Calculated properties

r²SCAN predicts that Co<sub>3</sub>Ni<sub>2</sub> in R-3m has a modulus of elasticity in shear of 105 GPa and an elastic modulus (E) of 271 GPa.
r²SCAN+rVV10 predicts that Hg<sub>3</sub>I<sub>2</sub>Te<sub>2</sub>(110) surface in Cmm2 has a γ<sub>surf</sub> of 0.25 J/m2.
r²SCAN+rVV10 gives PbAl9P9Te2S36 in P1 a formation enthalpy of -0.65 eV atom⁻¹.
r²SCAN gives O<sub>6</sub>Ra<sub>3</sub>Te in P2<sub>1</sub>/c a theoretical direct gap E<sub>g</sub>^dir of 3.51 eV.
r²SCAN+U gives MgNiO<sub>2</sub> in R-3m (temperature: 300) a four-phonon contribution to the total scattering rate of heat-carrying phonons at room temperature (BTE, r2SCAN+U) of 6.0 % and a phonon mean free path at 50% cumulative lattice thermal conductivity at room temperature (BTE, r2SCAN+U) of 47.0 nm.
GGA-PBEsol predicts that the (10-10) surface of Ho3Fe6Cu2Sn4 in P63mc has a work function Φ of 3.17 eV.
derived from AMSET without the carriers' screening of phonons (r²SCAN's bands fitted to HSE06's, with spin-orbit coupling), and from the phonons' Boltzmann equation (r²SCAN+rVV10) predicts that CaSc<sub>2</sub>Se<sub>4</sub> in P2/m has a peak dimensionless figure of merit for electron carriers at room temperature with the calculated phonon thermal conductivity κ<sub>ph</sub> of 0.02.
perturbation theory (r²SCAN) predicts that CuZnAuSiTe4 in I-4 has an ε<sub>∞</sub> used in AMSET of 12.2.
HSE06 gives OsRuSi<sub>3</sub> in Pbcn a theoretical direct gap E<sub>g</sub>^dir of 1.17 eV.
r²SCAN, with a whole hole gives stillwellite-type AsBBaO<sub>5</sub> (element: O, hole: whole) a first inflection point of the O K-edge with a full core hole of 531.9 eV, an O K-edge first-peak energy with a full core hole of 532.3 eV, an absorption cross-section at the first O K-edge peak with a full core hole of 0.664 Mb and a position of the oxygen K-edge absorption maximum in the full core-hole (FCH) approximation of 539.8 eV.
r²SCAN gives AlB2-type zirconium diboride a ρ<sub>calc</sub> of 6.08 g/cm³, an energy above the convex hull of competing phases of -280 meV atom⁻¹ and a density of states at the Fermi level of 0.09 per eV per atom. In the lab, it shows a density of 6.085 g/cm³.
PBEsol with ACBN0's U's predicts that delafossite copper aluminum oxide in R-3m has a theoretical ACBN0 band gap of 3.38 eV.
r²SCAN+rVV10 gives potassium pentavanadate (K<sub>3</sub>V<sub>5</sub>O<sub>14</sub>) in P-1 a volume per atom of 15.5 Å³ per atom. Experiment gives K3V5O14 (P31m) a volume of 14.72 Å³/atom (100 K, diffraction).
r²SCAN predicts that Ba<sub>3</sub>LaO<sub>12</sub>Ti<sub>4</sub> in R32 has a formation enthalpy of -3.46 eV atom⁻¹.
r²SCAN gives AlB<sub>4</sub>Mg(131) surface in Cmmm a γ<sub>surf</sub> of 1.96 J/m2.
r²SCAN, from the optical spectrum gives Hg<sub>2</sub>In<sub>3</sub> in I4/mmm a plasma frequency ω<sub>p</sub> of the free electrons of 8.83 eV.
r²SCAN predicts that ordered Cd<sub>0.5</sub>Zn<sub>0.5</sub>Sb in P2<sub>1</sub>/c has a bulk modulus B of 51 GPa.
r²SCAN+rVV10 predicts that NaLiSn2Br3Cl3 in R3 has a lowest Γ-point optical vibrational wavenumber of 48 cm^-1, a highest Γ-point phonon frequency including LO–TO splitting of 292 cm^-1 and a mean infrared-active phonon frequency of 80 cm^-1.
HSE06 gives TiO2 in Pbcn a theoretical electronic band gap of 3.55 eV. When TiO2 (phase not stated) is measured, the band gap is 3.2 eV (bulk).
r²SCAN, at 300 K with vibrations gives Nb<sub>3</sub>Ni<sub>2</sub>V in Fmm2 a r2SCAN volume at room temperature including vibrational effects of 15.08 Å³ per atom.
r²SCAN gives GdNi<sub>2</sub>RuSb<sub>3</sub>Zr<sub>2</sub> in P3m1 a maximum local magnetic moment of 7.03 μB, a magnetisation μ<sub>0M</sub> of 0.00 T and a ferromagnetic stabilization energy relative to the lowest competing magnetic order of -1 meV per magnetic atom.
HSE06 gives InO<sub>9</sub>V<sub>3</sub> in P2<sub>1</sub>/m (temperature: 300) a largest eigenvalue of the κ<sub>l</sub> tensor at room temperature (HSE06 + BTE) of 7.35 W m⁻¹ K⁻¹, an average lattice thermal conductivity without isotope scattering at room temperature from the Boltzmann transport equation using HSE06 of 4.52 W m⁻¹ K⁻¹, a relative contribution of four-phonon processes to the scattering of heat-carrying modes at room temperature, from the Boltzmann transport equation with HSE06 of 11.1 %, a phonon mean free path at which the normalized cumulative κ<sub>L</sub> reaches 0.5 (BTE with HSE06, T = 300 K) of 14.2 nm, a lattice thermal conductivity along the a axis at room temperature from the Boltzmann transport equation with HSE06 of 2.99 W m⁻¹ K⁻¹ and a κ<sub>L</sub> along b at room temperature (BTE, HSE06) of 7.35 W m⁻¹ K⁻¹.
HSE06 predicts that ZnAs6 in Cm has a theoretical electronic band gap of 0.38 eV.
r²SCAN+rVV10 gives ordered Mg<sub>0.5</sub>Zn<sub>1.5</sub>NI(010) surface in Pbca a VBM depth below vacuum of 5.82 eV.